Calculated properties

KMgBi in P4/nmm, No. 129, P = 4 GPa / GW (G0W0@r²SCAN) / calculated smallest direct gap 1.833 eV; vs measured: KMgBi (P4/nmm) at ambient pressure: band gap 0.02 eV (single crystal, 5.2 K, scanning tunnelling spectroscopy)
PdZn3N in Pm-3m, No. 221 / PBEsol (remark: without LO-TO splitting) / highest zone-center phonon frequency 484 cm-1
Ta3Nb3MoW2Mn3 in Imm2, No. 44 / MACE-MPA-0 (machine-learned potential) / transverse speed of sound in a polycrystal 2.718 km/s / elastic Debye temperature 361.7 K
GeSi3 in R-3, No. 148, +0.5% uniaxial strain parallel to [0001] / r2SCAN / volume 19.0 Å³/atom
HfPt3 in Pm-3m, on the lattice of VPt3 / optB88-vdW (remark: without LO-TO splitting) / highest zone-center phonon frequency 198 cm-1
LiSr2AgSb2 in P-6m2 / r2SCAN / hole mass (harmonic mean over directions) 0.124 m_e
LiAgS in F-43m, No. 216 / HSE06 / volume 17.9 Å³/atom
Cd3SeTe2 in I-4m2, No. 119 / PBEsol / formation energy -0.43 eV/atom
Pd8Au2AlIn in P-1 / MACE-MPA-0 (machine-learned potential) / shear modulus (Hill average) 37.63 GPa / Young's modulus (Hill average) 103.8 GPa / highest zone-centre vibration of the computed cell 192.9 cm⁻¹ / energy of mixing from Pd4AuIn and Pd4AuAl in the C2/m structure 5.791 meV/atom / Poisson's ratio (Hill average) 0.380 / longitudinal speed of sound in a polycrystal 4.029 km/s
Sn3SiO8 in Immm / rigid-ion Morse (force field) / shear modulus (Hill average) 114.6 GPa / Young's modulus (Hill average) 294.0 GPa / Poisson's ratio (Hill average) 0.283 / longitudinal speed of sound in a polycrystal 7.688 km/s / transverse speed of sound in a polycrystal 4.227 km/s / elastic Debye temperature 629.7 K
Li6PO5I in F-43m / PBEsol / volume 11.4 Å³/atom
InCu2PSe4 in I-42m, No. 121 / HSE06 / calculated smallest direct gap 0.808 eV / hole mass (harmonic mean over directions) 1.374 m_e